Simulation summary

Ga₂AlSb₃ (Imm2)
functional: CHGNet 0.3.0 (machine-learned potential)
volume per atom: 29.8 Å3/atom

Hf₂ZrNb₂S₁₀ (Cm), free-standing 2D crystal, 1 layer
functional: DFT (LDA)
work function Φ: 6.00 eV

molybdenum phosphide (P6₃/mmc)
functional: DFT-r2SCAN
volume per atom: 14.4 Å3/atom
observed: MoP (P-6m2): volume 14.35 Å³/atom (diffraction)

Zn₂GaAl₃O₈ (R-3m), neutral zinc vacancy (V_Zn), 28-atom cell
functional: DFT-PBE
net magnetic moment of the simulation cell (spin only): 2 Bohr magnetons
maximum local spin moment: 0.385 Bohr magnetons

rock-salt tantalum carbide, neutral carbon vacancy (V_C), 32-atom cell
functional: DFT-PBE
electronic DOS in a window of about ±0.4 eV centered on the Fermi energy: 0.332 states/eV per atom

NbWSe₃Te (P3m1)
functional: optB88-vdW
remark: doubtful: the average over energy may be far from the value at the Fermi level itself, and can even change the other way
electronic DOS in a window of about ±0.4 eV centered on the Fermi energy: 0.478 states/eV per atom

Na₅C₃N₆ (Im-3m), substitutional phosphorus on the carbon site (P_C), 1 in 6
functional: DFT-PBE
remark: doubtful
electronic DOS in a window of about ±0.4 eV centered on the Fermi energy: 0.216 states/eV per atom

InAlNSb (P3m1), neutral antimony-on-aluminum antisite (Sb_Al), 36-atom cell, from the pure elements
functional: DFT (LDA)
remark: doubtful: it includes the strain energy of another functional's geometry
E_form: 1.86 eV

Ge₅Si (P3m1), (11-20) facet, 8.1 Å film, hydrogen-capped
functional: DFT-PBE
γ (relative to bulk and molecular H₂): 0.297 J/m^2

molybdenum mononitride (P6₃/mmc), neutral molybdenum vacancy (V_Mo) (site 1 of 2), 32-atom cell
functional: DFT-PBE
average outward relaxation of the first-neighbor shell around the defect: 0.032 Å
displacement d_max of the most displaced host atom: 0.181 Å

TiTaGe₂Si₂ (F222), (110) facet, 6.3 Å film
functional: DFT-PBEsol
specific surface energy: 1.98 J/m^2

TaB2, (11-20) film, about 9 Å thick, with Nb for the outermost Ta
functional: PW91
electronic DOS in a window of about ±0.2 eV centered on the Fermi energy: 0.305 states/eV per atom

Sc₂GaAlN₄ (P3m1)
functional: DFT-PBEsol
cell parameter a: 3.319 Å
lattice parameter c: 10.50 Å

FeMo (Pm-3m)
functional: DFT-PBE
volume per atom: 13.7 Å3/atom

MoVS₂Te₂ (P3m1)
functional: DFT (LDA)
electronic DOS in a window of about ±0.4 eV centered on the Fermi energy: 0.372 states/eV per atom
spin polarisation near the Fermi level: -23.00 %
maximum local spin moment: 0.788 Bohr magnetons

In2GaAl3N6 (P31m), (10-10) surface, 14.8 Å film
functional: DFT-PBE
specific surface energy: 1.47 J/m^2

ordered Cd₀.₅Hg₀.₅Se (P-4m2)
functional: Stillinger-Weber (force field)
bulk modulus B: 53 GPa

In₃GaP₃As (Cm), substitutional cadmium on the indium site (Cd_In) (site 2 of 3), 1 in 12
functional: DFT-r2SCAN
substitution energy: 1.07 eV

D022 Ni₃Nb, (100) facet, 3.6 Å film
functional: DFT-PBEsol
work function Φ: 4.61 eV

AlIn₇Ga₄As₁₂ (P1)
functional: HSEsol
remark: doubtful: it includes the strain energy of another functional's geometry
mixing energy relative to In₂GaAs₃ and Al₂GaAs₃ in the Cm structure: 3.631 meV per atom

In₃Ga₂P₃As₂ (Imm2), (010) facet, 4.0 Å film
functional: SevenNet-0 (machine-learned potential)
specific surface energy: 0.44 J/m^2

molybdenum diphosphide (C2/m)
functional: DFT-PBEsol
electronic DOS in a window of about ±0.4 eV centered on the Fermi energy: 0.274 states/eV per atom

Si₃Ge₂Sn (P3m1), substitutional arsenic on the germanium site (As_Ge) (site 1 of 2), 12.5% As
functional: revPBE
remark: doubtful
net magnetic moment of the simulation cell (spin only): 0.066 Bohr magnetons
maximum local spin moment: 0.002 Bohr magnetons

GaAlB₂N₄ (Cm), (010) facet, 7.1 Å film
functional: DFT-PBEsol
valence band maximum below the vacuum level: 5.31 eV

Y₃Sc₂InN₆, (010) surface slab, about 7 Å thick ({110} on the underlying tetragonal axes), with Al for the outermost Y
functional: DFT-PBE
remark: doubtful: the gap is so narrow that the bands may be crossed or inverted
calculated band-gap energy: 0.11 eV

MgZn3O4 (Pm)
functional: mBJ
effective mass of electrons: 0.37 m0

Sc₂InN₃ (P-3m1), (10-10) facet, 11.2 Å film
functional: DFT-r2SCAN
valence band maximum below the vacuum level: 3.73 eV

hexagonal diamond Si (P63/mmc), (10-10) surface, 6.6 Å film, hydrogen-capped
functional: DFT-PBE
valence band maximum below the vacuum level: 4.63 eV

gold, (001) surface slab, about 12 Å thick, with In for the outermost Au
functional: DFT-PBE
mean NN distance: 2.909 Å
height difference Δz between the highest and lowest atoms: 10.38 Å
nearest-neighbor distance between a substituted site and the rest of the film: 3.014 Å

SnGe₂ (P3m1)
functional: DFT-r2SCAN
formation enthalpy: 0.05 eV/atom

zinc-blende ZnS, neutral zinc vacancy (V_Zn), 32-atom cell
functional: DFT-PBEsol
remark: doubtful: the moment doesn't fit the electron count, so bands are partly filled on this k-mesh
net magnetic moment of the simulation cell (spin only): 0.879 Bohr magnetons
maximum local spin moment: 0.084 Bohr magnetons

InGa₄AlN₆ (Cm), (010) facet, 9.8 Å film
functional: DFT (LDA)
electron affinity: 4.45 eV